{"formula": "CaBNO₅", "sg": "#152", "xc": "PBEsol", "cell volume per atom [Å³/atom]": 9.8}
{"formula": "MoPtPdCu", "sg": "F-43m", "xc": "PBEsol", "cell volume per atom [Å³/atom]": 14.3}
{"formula": "NiTaNb₂W₄", "sg": "#12", "case": "under biaxial strain of -1% in the (001) plane", "xc": "PBEsol", "cell volume per atom [Å³/atom]": 15.6}
{"formula": "CeNiAlSi₃", "sg": "#63", "xc": "PBEsol", "cell volume per atom [Å³/atom]": 15.9}
{"formula": "NiWO₄", "sg": "#13", "case": "FM configuration", "xc": "PBEsol+U", "remark": "doubtful: the cell isn't fully relaxed", "cell volume per atom [Å³/atom]": 10.5, "expt.": "NiWO4 (P2/c): volume 10.65 Å³/atom (diffraction)"}
{"formula": "Ni2AgCu2In", "sg": "P3m1", "xc": "SevenNet-0 (machine-learned potential)", "cell volume per atom [Å³/atom]": 13.8}
{"formula": "GeF₄", "sg": "#15", "xc": "HSE06+D3", "remark": "doubtful: two programs disagree under rVV10", "cell volume per atom [Å³/atom]": 15.7, "expt.": "GeF4 (I-43m): volume 16.50 Å³/atom (diffraction)"}
{"formula": "Hf₂Ni₂Au", "sg": "#127", "case": "under biaxial strain of -1% in the (100) plane", "xc": "r2SCAN", "cell volume per atom [Å³/atom]": 15.7}
{"formula": "HfFe4Pt", "sg": "F-43m", "case": "spins parallel", "xc": "PBEsol", "cell volume per atom [Å³/atom]": 12.8}
{"formula": "Mg2TiHg", "sg": "P4/mmm", "xc": "MACE-MPA-0 (machine-learned potential)", "cell volume per atom [Å³/atom]": 19.7}
{"formula": "Pr₂Zr₂O₅S₂", "sg": "#139", "xc": "PET-OMat-S (machine-learned potential)", "cell volume per atom [Å³/atom]": 17.9}
{"formula": "Ag2SiTe3", "sg": "Imm2", "case": "+0.75% uniaxial strain along [100]", "xc": "r2SCAN", "cell volume per atom [Å³/atom]": 30.5}